Calculated properties

At the HSE06+D3(BJ) level, C4Cl3CoO4Si (R3) shows a C33 of 20.45 GPa, a C44 of 3.96 GPa and a polycrystalline Poisson's ratio ν (Hill average) of 0.317.
According to PET-OMat-S (machine-learned potential), Gd4SnPTe2 (Imma) (C2/m order with 46% unlike pairs) has a formation energy of -1.33 eV per atom.
At the PET-OMat-S (machine-learned potential) level, Zr2VGe6 (C222) (remark: without LO-TO splitting) shows an ω_max(Γ) of 253 cm-1.
According to HSE06 hybrid DFT, Hf4CP (I4_1md) (remark: doubtful: it includes the strain energy of another functional's geometry) has a formation energy of -0.76 eV per atom.
According to rVV10, Fe2Te (Cmcm) has a degree of spin polarisation around E_F of 5.07 %.
According to PET-OMat-S (machine-learned potential), CdAlInS2Te2 (C2) has a B_0 of 28 GPa.
According to PET-MAD-S 1.6 (machine-learned potential), MgHg2WN4 (I-42m) (remark: without LO-TO splitting) has an ω_max(Γ) of 848 cm-1.
At the PET-OMAD-S (machine-learned potential) level, TiW2Al6 (C222) (at 6 GPa) shows an atomic volume of 14.8 Å³ per atom.
At the DFT-LDA level, Pb2HfNbO6 (P4/mmm) (P4/mmm atomic arrangement with 33% mixed pairs) shows a N(E) within ~0.4 eV of E_F of 0.333 states/eV per atom.
According to HSE06 hybrid DFT, AuIn4P2 (C2/m) (remark: doubtful: it relaxed to a cell whose proportions differ from the given one's by over 8%) has an atomic volume of 25.3 Å³ per atom.
At the r2SCAN meta-GGA level, ScRh4In3 (Pmmm) shows a N(E) within ~0.2 eV of E_F of 0.280 states/eV per atom.
According to GGA-PBEsol, B20 rhodium germanide has a formation energy of -0.56 eV per atom. When RhGe (Pnma) is measured, the formation enthalpy is -110 kJ/mol (by direct synthesis calorimetry).